First-principles data

r²SCAN run on Ni₂B (Pnma) finished: volume = 8.7 Å³/atom [observed: Ni2B (I4/mcm): volume = 8.82 Å³/atom (diffraction)]